DFT results

AsPTe₃, 2D form / revPBE+D3(BJ) / VBM depth below vacuum 4.41 eV
MgCdS₂ (#123), (110) surface, slab thickness = 13.3 Å / DFT-PBEsol / VBM depth below vacuum 4.81 eV
rock-salt zinc oxide, (001) surface, slab thickness = 13.0 Å / HSE06@PBE / VBM depth below vacuum 6.62 eV; vs experiment: ZnO (P63mc): ionisation energy = 7.92 eV
Bi₅SbTe₉ (#8), 2D form, 1-layer / PBE0@PBE / VBM depth below vacuum 5.85 eV
WSSe, neutral S vacancy in a sheet, supercell of 36 atoms / DFT-PBEsol (remark: doubtful) / VBM depth below vacuum 5.76 eV
SnGeF₄ (#4), 2D form, 1-layer / rVV10 / VBM depth below vacuum 6.48 eV
CdZn₄S₄Te (#160), (112̄0) surface, slab thickness = 8.0 Å / PBE+D3(BJ) / VBM depth below vacuum 5.56 eV
orthorhombic barium iodide, (001) surface, slab thickness = 21.7 Å / HSE06@PBE / VBM depth below vacuum 6.43 eV
tetragonal zirconium dioxide, (100) surface, slab thickness = 5.4 Å / hybrid DFT (HSE06) / VBM depth below vacuum 5.65 eV
galena (PbS) (Fm-3m), (110) surface, 8.3 Å film / DFT-PBEsol / VBM depth below vacuum 4.61 eV; vs experiment: PbS (Fm-3m): ionisation energy = 5 eV (photoemission threshold)
Cu4OS (P-43m), (110) surface, 9.6 Å film / hybrid DFT (HSE06) (remark: doubtful: the step to a band edge, which was taken from another method's bands, may not hold here) / VBM depth below vacuum 6.08 eV
InGaAs2, (100) film, about 12 Å thick ({11-20} on the underlying hexagonal axes), with N for the outermost As / PBE+D4 / VBM depth below vacuum 4.92 eV
GaP (gallium phosphide), (110) surface, slab thickness = 5.8 Å / HSE06@PBE / VBM depth below vacuum 5.86 eV; vs experiment: ionisation energy = 5.95 eV ((110) face)
alpha-PbO2-type tin dioxide, (100) surface, slab thickness = 4.8 Å / PBE+rVV10L / VBM depth below vacuum 7.86 eV; vs experiment: SnO2 (P42/mnm): ionisation energy = 8.6 eV
BaCl₂ (barium chloride), (001)-oriented slab, film thickness ~9 Å / hybrid DFT (HSE06) / VBM depth below vacuum 7.75 eV
α-germanium selenide, 2D form, 3L / DFT (LDA) / VBM depth below vacuum 4.45 eV; vs experiment: GeSe (orthorhombic layered, Pnma): ionisation energy = 5.48 eV (XPS)